* YbRu2P2 in I4/mmm: r²SCAN phonon-limited resistivity at 300 K along the best direction in r2SCAN 8.26 μΩ cm, ratio of the highest to the lowest resistivity by direction in r2SCAN 1.67, phonon-limited resistivity at 77 K by Ziman's formula in r2SCAN 1.36 μΩ cm, rise of the phonon-limited resistivity with temperature at 300 K in r2SCAN 0.39 % per K, Drude lifetime of the electrons at 300 K 31.4 fs, plasma energy in r2SCAN 3.71 eV
* F12Hg3Sb2 in P-1: HSE06 calculated least direct gap 3.02 eV
* B2 ScAg in Pm-3m: PBEsol, at 300 K with vibrations volume at 300 K with vibrations by PBEsol 19.61 Å³ per atom [measured: volume = 19.86 Å³/atom (diffraction)]
* HfO6Sb2 in P3: r²SCAN volume 13.8 Å³/atom